Computed values

When Ag2Al2Y in I4/mmm is calculated with HSE06 (remark: without LO-TO splitting), the highest zone-center phonon is 280 cm⁻¹. When Ge6HfPt6 in P6/mmm is calculated with PET-OMat-S (machine-learned potential) (remark: without LO-TO splitting), the highest zone-center phonon is 255 cm⁻¹. When CoPdTi4 in P4/mmm is calculated with MACE-MPA-0 (machine-learned potential) (remark: without LO-TO splitting), the highest zone-center phonon is 317 cm⁻¹. We ran HSE06 on CuIn2Ni2Pd in P-6m2 (remark: without LO-TO splitting) and found that its highest zone-center phonon is 236 cm⁻¹. When Sr2Ti2Sb2OF2 in I4/mmm (+0.75% biaxial strain in the (001) plane) is calculated with PET-OMat-S (machine-learned potential) (remark: without LO-TO splitting), the highest zone-center phonon is 444 cm⁻¹. We ran MACE-MPA-0 (machine-learned potential) on Cr6Zr7 in R-3m (remark: without LO-TO splitting) and found that its highest zone-center phonon is 189 cm⁻¹. When Cu5Fe in Cmmm is calculated with PET-OMat-S (machine-learned potential) (remark: without LO-TO splitting), the highest zone-center phonon is 256 cm⁻¹. We ran PBEsol on SnSi7 in I-42m (remark: without LO-TO splitting) and found that its highest zone-center phonon is 500 cm⁻¹. We ran r²SCAN on PbTe (lead(II) telluride) in P63/mmc (remark: without LO-TO splitting) and found that its highest zone-center phonon is 101 cm⁻¹. Experiment gives PbTe (rock salt, Fm-3m) a highest zone-centre phonon of 18 cm⁻¹ (5 K, optical spectroscopy). We ran MEAM (force field) on Ni5Ti in P63/mmc (remark: without LO-TO splitting) and found that its highest zone-center phonon is 442 cm⁻¹. We ran SevenNet-0 (machine-learned potential) on ScNi2Ga7 in I4/mmm (remark: without LO-TO splitting) and found that its highest zone-center phonon is 234 cm⁻¹. When CdCl3Na in R-3 is calculated with PBEsol (remark: without LO-TO splitting), the highest zone-center phonon is 233 cm⁻¹.